Simulation summary

* Sn2ZnBeAs4 (I-4), (1 0 0) slab, 8.6 Å thin film: r²SCAN surface energy per unit area 0.90 J/m^2
* Ge3Si2 (C2/c), neutral Ge interstitial, 50-atom cell, Ge-rich: PBEsol (remark: doubtful) formation energy 3.27 eV
* Al2AgSrSi (Imm2), (0 1 0) slab, 8.8 Å thin film: v2-sregTM work function φ 3.71 eV
* SnPd8Pt2 (C2/m), (0 0 1) slab, 17.8 Å thin film: r²SCAN+rVV10 surface energy per unit area 2.41 J/m^2
* ordered GaP0.6As0.4 (Imm2), (1 0 0) slab, 7.8 Å thin film: PBEsol ionisation energy 5.19 eV
* Hg3ZnPd4La2 (C222): r²SCAN+SOC (remark: doubtful: it includes the strain energy of another functional's geometry) E_mix (ref. LaPd2Zn2 and LaPd2Hg2, both I4/mmm) 1.104 meV/atom
* ordered Si0.5Sn0.5 (Fmmm), (0 0 1) slab, 21.9 Å slab, dangling bonds saturated with H: HSE06 (remark: doubtful: it includes the strain energy of another functional's geometry) surface energy γ relative to the bulk crystal and gas-phase H2 0.772 J/m^2
* Ti2CaO4 (Cmcm), Sb atom occupying a Ti lattice site, substitution level 1/12: HSE06 (remark: doubtful: the cell isn't fully relaxed) energy of substitution 6.97 eV
* MoLi2OF5 (Cm): HSE06 theoretical highest occupied to lowest unoccupied eigenvalue gap 3.316 eV, largest atomic spin magnetic moment 0.548 μB
* NiPt4V5 (P4/mmm), (1 0 1) slab, 5.3 Å thin film: PET-OMat-S (machine-learned potential) surface energy per unit area 2.26 J/m^2
* cubic boron nitride, Fe atom occupying a B lattice site, substitution level 1/27: PBEsol+SOC (remark: doubtful: the moment doesn't fit the electron count, so bands are partly filled on this k-mesh) total spin magnetic moment of the cell 4.854 μB, largest atomic spin magnetic moment 3.517 μB, largest magnitude of the atomic orbital moment μ_L 0.026 μB
* Cu2LiKCl4 (I222), (1 0 0) slab, 12.7 Å thin film: HSE06 ionisation energy 6.52 eV
* Mo2Ta5, thin film exposing the (0001) face, slab thickness ca. 13 Å, Miller indices {111} in the underlying cubic lattice, W substitution at the outermost Ta positions: r²SCAN average DOS within approximately ±0.2 eV of the Fermi level 0.904 states/eV per atom
* WB4 (tungsten tetraboride) (P6_3/mmc), neutral B interstitial, 40 atoms per supercell: r²SCAN largest host-atom relaxation distance 0.053 Å
* CrNbP (P-62m), (10-10) slab, 5.5 Å thin film: HSE06 (remark: doubtful) work function φ 3.98 eV
* Ti3Co4Ag (C2/m): WC theoretical VBM–CBM gap 0.00 eV
* NiRu2Y3 (P4/mmm), neutral antisite Ru on the Y sublattice (8-fold site), 24 atoms per supercell: r²SCAN+rVV10 average DOS within approximately ±0.4 eV of the Fermi level 0.583 states/eV per atom, spin polarization P close to the Fermi level -2.61 %, total spin magnetic moment of the cell 3.36 μB, largest atomic spin magnetic moment 1.512 μB
* Cu4AuPd5 (Amm2): SevenNet-0 (machine-learned potential) Θ_D (elastic) 221.6 K
* BiSb5Te8 (Immm): r²SCAN (remark: doubtful: the k-mesh, or the interpolation on it, may be too coarse) a-axis lattice constant 8.769 Å, cell length b 8.865 Å, unit-cell parameter c 12.26 Å
* AlZn8Pt6 (R-3): PBEsol lowest ω_opt(Γ) (< 0 if imaginary) 36.16 cm^-1
* In3Ho (Pm-3m): r²SCAN V/N 24.4 A^3/atom; vs experiment: volume = 23.91 Å³/atom (diffraction)
* GaPt2Fe (I4/mmm), (1 0 0) slab, 7.8 Å thin film: SCAN+rVV10 net spin moment 0.87 μB/atom
* In5N2As3 (Cm), C substituting for N, 1 in 6: PET-OMat-S (machine-learned potential) energy of substitution 1.90 eV
* Zr3SSe3Te2 (P3m1), Sc substituting for Zr (site 3 of 3), 1 in 12: r²SCAN+rVV10+SOC average DOS within approximately ±0.4 eV of the Fermi level 0.171 states/eV per atom
* MnFe3Co2 (Cmmm), (100) surface, 7.9 Å film: SOGGA (remark: doubtful: it includes the strain energy of another functional's geometry) surface energy per unit area 2.93 J/m^2
* Mn2CoNi5 (P4/mmm), Ag substituting for Mn (next to 12 Ni), 1 in 8: PET-OMat-S (machine-learned potential) energy of substitution 1.46 eV
* BiSc7Te2Se2 (P1), distant dopant pair: PBEsol minimum Bi–Bi separation 4.197 Å
* Ge2SeTe (R3m), neutral Te vacancy, 28-atom cell, from the pure elements: PET-MAD-S 1.6 (machine-learned potential) (remark: doubtful: it includes the strain energy of another functional's geometry) formation energy 2.36 eV
* V6PdPtSi2Ge2 (Pm): HSE06 theoretical VBM–CBM gap 0.00 eV
* Cr6Ti7 (R-3m): HSE06 (remark: doubtful: it includes the strain energy of another functional's geometry) enthalpy of formation 0.56 eV per atom
* MoTa6C7 (C2/m), Hf atom occupying a Ta lattice site (site 1 of 3), substitution level 1/18: r²SCAN a-axis lattice constant 10.47 Å, cell length b 3.145 Å, unit-cell parameter c 9.462 Å, doped-site bond distance d_avg, averaged over the 6 nearest neighbours 2.257 Å, ΔV_atom/V_atom 0.501 %
* Ga2AlPAs2 (Imm2): LDA electron effective mass m* 0.08 m_0